According to HSEsol, CoF₂ (P4₂/mnm, tetragonal) has an elastic tensor component C33 of 217 GPa, an elastic tensor component C44 of 40.8 GPa and an elastic tensor component C66 of 95.2 GPa. According to B3LYP, hematite (Fe₂O₃) has a formation enthalpy of -1.8 eV per atom. As measured, it has a formation enthalpy of -824.2 kJ/mol (haematite, 298.15 K). At the RPBE level, B₆P (R3̄m, rhombohedral) shows an a-axis lattice constant of 6.026 angstrom and a c of 11.932 angstrom. Measurements on it find a = 5.984, c = 11.85 Å (rhombohedral, hexagonal axes). According to MS2, YNiAl₂ (Cmcm, orthorhombic) has a formation enthalpy of -0.6 eV per atom. At the HSE06 with spin-orbit coupling level, Ga₂SnGeS₆ (Fdd2, orthorhombic) (on the r2SCAN+rVV10 structure) shows a calculated lowest direct bandgap of 2.19 eV. According to BLYP, LuNi2B2C (I4/mmm) has an a-axis lattice constant of 3.520 angstrom and a c of 10.639 angstrom. Experiment gives it a = 3.464, c = 10.631 Å (diffraction). At the r2SCANh level, GdAgGe (P6̄2m, hexagonal) shows an a-axis lattice constant of 7.185 angstrom and a c of 4.248 angstrom. In the lab, it shows a = 7.165, c = 4.234 Å (diffraction). According to GGA-PBE, jadarite NaLiHSiB₃O₈ has a formation enthalpy of -2.3 eV per atom. According to OFR2, Be2C (Fm-3m) has a bulk modulus B0 of 198 GPa. At the RPBE level, 1T-TiS2 (P-3m1) (remark: it relaxed far from the starting structure) shows a formation enthalpy of -1.2 eV per atom. Experimentally, it has a formation enthalpy of -407 kJ/mol (powder, thermochemical tables of Kubaschewski et al.). According to GGA-PBE, NaCl-type YbAs has a bulk modulus B0 of 58 GPa. Measurements on it find a bulk modulus of 85 GPa (295 K, synchrotron powder X-ray diffraction under pressure). At the revTPSS level, body-centered cubic V shows an a-axis lattice constant of 2.970 angstrom. In the lab, V (Im-3m) shows a = 3.024 Å (298 K, X-ray diffraction). According to PET-MAD, harmonic, on a structure that the potential relaxed and DFT didn't, MgAl2O4 spinel (Fd-3m) (remark: without LO-TO splitting) has a top zone-centre optical mode of 767 cm⁻¹. Experiment gives MgAl2O4 (Fd-3m) a highest zone-centre phonon of 782 cm⁻¹ (cubic spinel, single crystal, Raman spectroscopy). According to r2SCANh, Ni₂MnIn (Fm3̄m, cubic) has a spin contribution to the Ni magnetic moment of 0.95 Bohr magnetons and a spin contribution to the Mn magnetic moment of 4.12 Bohr magnetons. When Ni2MnIn (Fm-3m) is measured, the ordered moment is 0.2 μB (for Ni, 50 K, neutron powder diffraction) and the ordered moment is 3.7 μB (for Mn, 15 K, XMCD). According to B3LYP, YAu₃ (Pmmn, orthorhombic) has an average volume per atom of 21 Å³ per atom. At the r²SCAN level, CsOH (Cmc2₁, orthorhombic) shows a formation enthalpy of -1.4 eV per atom. When CsOH (Cmcm) is measured, the formation enthalpy is -97.2 kcal/mol, or -1.41 eV/atom (298 K). According to HSE06, 1T-ZrSe₂ has a calculated electronic band gap of 1.1 eV. Experiment gives it a band gap of 1.1 eV (1T). According to PET-OMat (a learned potential that was trained on PBE), at its own relaxed structure and not DFT's, LiBO₂ (P2₁/c, monoclinic) has a formation enthalpy of -2.4 eV per atom. Experimentally, it has a formation enthalpy of -1032.2 kJ/mol (298.15 K). According to r2SCAN with independent particles and G0W0's gap, where absorption reaches 1 per μm, NaCl-type SrO (on the r2SCAN structure) (remark: by direct transitions alone, 0.13 eV above the indirect gap) has a calculated optical bandgap (Eg^opt) of 5.74 eV. In experiments on SrO (Fm-3m), the band gap is 5.8 eV. According to r2SCAN with independent particles and HSE06's gap, Sr₂CuO₂Cl₂ (I4/mmm, tetragonal) (on the r2SCAN structure) has a high-frequency relative permittivity of 3.87. Experimentally, it has an electronic permittivity of 3.8 (quoted experimental value). At the revPBE+D3 level, FeSi-type PtAl shows an a-axis lattice constant of 4.833 angstrom. As measured, it has a = 4.864 Å (FeSi type (B20)). At the RPBE level, Laves phase RbBi₂ shows an a-axis lattice constant of 9.868 angstrom. In experiments on it, a = 9.601 Å (C15 Cu2Mg type). At the PBE+D3 level, NiPS₃ (C2/m, monoclinic) (remark: D3 may have made this false) shows an a-axis lattice constant of 5.754 angstrom, a b lattice parameter of 9.970 angstrom, a c of 6.432 angstrom and an angle β between lattice vectors a and c of 106.89 °. In experiments on NiPS3 (C2/m), a = 5.815, b = 10.087, c = 6.627 Å (monoclinic layered, powder XRD, on the paper's own axes). According to HSE06, Heusler Ni₂VSn has a spin contribution to the V magnetic moment of 2.06 Bohr magnetons. At the HSE06+D3 level, CuHg(SeO₃)₂ (P2₁/c, monoclinic) shows a calculated electronic band gap of 3.8 eV. At the vdW-DF-cx level, rock-salt MnO (Fm3̄m, cubic) shows a formation enthalpy of -1.4 eV per atom. Experimentally, it has a formation enthalpy of -385.1 kJ/mol, or -1.996 eV/atom (cubic, 298 K). At the r2SCAN0 level, corundum-type Mg₄Ta₂O₉ (P3̄c1, trigonal) (remark: without LO-TO splitting) shows a top zone-centre optical mode of 849 cm⁻¹. As measured, it has a highest zone-centre phonon of 823 cm⁻¹ (powder, 84 K, Raman scattering). According to B3LYP, half-Heusler GdPdBi has a calculated lowest direct bandgap of 0.38 eV. As measured, GdPdBi (F-43m) has a band gap of 0.07 eV (polycrystal, thermal activation of resistivity above room temperature). At the LAK level, rutile IrO₂ shows a formation enthalpy of -1.1 eV per atom. In experiments on it, the formation enthalpy is -242.7 kJ/mol (298.15 K). According to r²SCAN, MgIn₂S₄ (Imma, orthorhombic) has a cohesive energy of 3.65 eV per atom. According to revPBE, BaLa₂In₂S₇ (Pbam, orthorhombic) has an a-axis lattice constant of 11.852 angstrom, a b lattice parameter of 12.680 angstrom and a c of 4.123 angstrom. At the r²SCAN level, zincospiroffite (Zn₂Te₃O₈) shows an average volume per atom of 15 Å³ per atom. As measured, Zn2Te3O8 (C2/c) has a volume of 14.82 Å³/atom (diffraction).